Calculations on Ga2TaO5 (gallium tantalum oxide) (P-3m1) with r²SCAN yield a V/N of 11.6 Å^3/atom.
With r²SCAN, we obtain for LaCu5Si (lanthanum copper silicide) (Cmcm) a V/N of 14.9 Å^3/atom.
Calculations on Sr2YBiSe5 (strontium yttrium bismuth selenide) (C2/m) (NSP calculation) with r²SCAN yield a V/N of 31.6 Å^3/atom.
Experiment gives MnTe (P63/mmc) a volume of 24.89 Å³/atom (diffraction). Calculations on alpha-manganese(II) telluride with r2SCAN+rVV10 yield a V/N of 24.0 Å^3/atom.
With r²SCAN, we obtain for PbSnMoO6 (lead tin molybdenum oxide) (P3) a V/N of 14.7 Å^3/atom.
With r²SCAN, we obtain for PaCmFe4 (P-3m1) a V/N of 16.4 Å^3/atom.
Calculations on LiSrCuO2 (lithium strontium copper oxide) (P4_122) with r²SCAN yield a V/N of 14.2 Å^3/atom.
Calculations on K2Na3B3 (potassium sodium boride) (P4/mmm) with r²SCAN yield a V/N of 30.9 Å^3/atom.